Calculated properties

[DFT-PBEsol] monoclinic MoP2 in C2/m, at 9 GPa: volume = 13.7 Å³ per atom
[DFT-PBEsol] rhombohedral ZnCs4P2 in R-3m, (0001) biaxial strain, ε = -0.8%: volume = 40.4 Å³ per atom
[HSE06+D3(BJ)] monoclinic SbSeCl in C2/m: volume = 25.8 Å³ per atom
[rMS-RPBEl] tetragonal ScY2Mg3 in P4/mmm: volume = 26.8 Å³ per atom
[r2SCAN+rVV10] rhombohedral PbBaI in R-3m, under uniaxial strain of +3% in the [11-20] direction: volume = 43.7 Å³ per atom
[HISS] hexagonal SnTi2 in P6_3/mmc: volume = 17.7 Å³ per atom; vs experimental value: volume 17.81 Å³/atom (diffraction)
[DFT-PBEsol] Pd4S in P-421c: volume = 14.4 Å³ per atom
[DFT-HSE06] cubic InCa3O in Pm-3m: volume = 23.3 Å³ per atom